First-principles data

| compound | space group | case | functional | remark | result | expt. |
|---|---|---|---|---|---|---|
| CdK2SiSe4 (100) surface | I-4, tetragonal | 3.8 Å thick film | PBE | - | mean distance to the closest neighbouring atom 2.593 Å; geometric slab thickness excluding atomic radii 3.141 Å; shortest interatomic contact 2.240 Å | - |
| CaCu5-type Cu5La | - | neutral Cu interstitial (Cu_i), periodic cell with 36 atoms | PBE+D4 | - | density of states within about 0.4 eV of the Fermi energy 0.546 states/eV per atom | - |
| Pr | P63/mmc, hexagonal | - | PBEsol | doubtful | cell volume per atom 22.9 Å³ per atom | Pr (Fm-3m): volume 34.37 Å³/atom (diffraction) |
| InP | - | (110)-cut slab, ≈10-Å-thick layer | PW91 | - | density of states within about 0.2 eV of the Fermi energy 0.519 states/eV per atom | - |
| CoFeB (110) surface | Fmmm, orthorhombic | 5.3 Å thick film | PBEsol | - | density of states within about 0.2 eV of the Fermi energy 0.898 states/eV per atom; spin polarisation near the Fermi level -43.75 %; maximum site-projected spin moment 2.658 Bohr magnetons | - |
| CaSrSTe (11-20) surface | R3m, rhombohedral | 11.0 Å thick film | PBE | - | calculated direct band gap 1.657 eV | - |
| hexagonal-diamond Ge (10-10) surface | - | d_slab = 10.4 Å, hydrogen termination | HSE06 | - | calculated direct band gap 1.352 eV | - |
| MnP-type NiSi (001) surface | - | 8.4 Å thick film | vdW-DF-C09 | doubtful: it includes the strain energy of another functional's geometry | surface energy σ 2.43 J m⁻² | - |
| 2H-WSSe | P63mc | sheet, 1 layer | rev-vdW-DF2 | doubtful | electron affinity χ 3.38 eV | - |
| AlGaP2 | Pmn21, orthorhombic | - | PBEsol | - | cell volume per atom 20.3 Å³ per atom | - |
| PtSeTe (11-20) surface | P3m1, trigonal | 7.8 Å thick film | rev-vdW-DF2 | - | density of states within about 0.2 eV of the Fermi energy 0.697 states/eV per atom | - |
| PbSrCs2F6 | Fm-3m, cubic | - | PBEsol | - | directional harmonic mean hole mass ⟨1/mh*⟩⁻¹ 1.082 m0; G_VRH 20.01 GPa; Young's modulus (Voigt–Reuss–Hill average) 52.46 GPa; highest phonon frequency at q = 0 for the cell used in the calculation 448.1 cm⁻¹; Poisson's ratio (Voigt–Reuss–Hill average) 0.311; polycrystalline longitudinal sound velocity 3.756 km/s | - |
| InAu3 (100) surface | Pmmn, orthorhombic | 7.1 Å thick film | PET-MAD-S 1.6 (machine-learned potential) | - | surface energy σ 0.73 J m⁻² | - |
| BeCl2 | P-3m1, trigonal | freestanding sheet, layer count 2 | r²SCAN+D3(BJ) | - | mean distance to the closest neighbouring atom 2.252 Å | - |
| Al2GaIn2As5 | Cm, monoclinic | neutral As interstitial (As_i), periodic cell with 30 atoms | PBEsol | - | largest host-atom relaxation distance 1.309 Å | - |
| Zn2In3GaTe8 | C2 | - | PET-MAD-S 1.6 (machine-learned potential) | - | cell volume per atom 33.2 Å³ per atom | - |
| NiPdSi2 | Pmn21, orthorhombic | - | PBEsol | - | cell parameter a 3.388 Å; unit-cell edge length b 5.369 Å; cell parameter along the c axis 5.828 Å; mass density 6.932 g/cm^3; mean distance to the closest neighbouring atom 2.333 Å; shortest interatomic contact 2.332 Å | - |
| Bi3Sr2K5 (100) surface | I4/mmm, tetragonal | 8.6 Å thick film | PBEsol | - | surface energy σ 0.36 J m⁻² | - |
| rhombohedral Al4C3 (11-20) surface | - | 5.0 Å thick film | LDA | doubtful: it includes the strain energy of another functional's geometry | surface energy σ 2.23 J m⁻² | - |
| TaMo3N4 | P-3m1 | (10-10) surface, 9.9 Å film | r2SCAN | - | work function 4.66 eV | - |
| Ag2In | R-3m | (11-20) surface, 7.8 Å film | PBE | - | surface energy σ 0.48 J m⁻² | - |
| SnMoS2Se2 | P3m1 | - | r²SCAN+rVV10 | - | density of states within about 0.4 eV of the Fermi energy 0.208 states/eV per atom | - |
| HgCuZr4 (101) surface | P4/mmm, tetragonal | 9.3 Å thick film | vdW-DF-cx | doubtful: it includes the strain energy of another functional's geometry | surface energy σ 2.26 J m⁻² | - |
| Sr3Ca3Au2Zn2 | Amm2 | - | PET-OMAD-S (machine-learned potential) | - | formation enthalpy -0.38 eV/atom | - |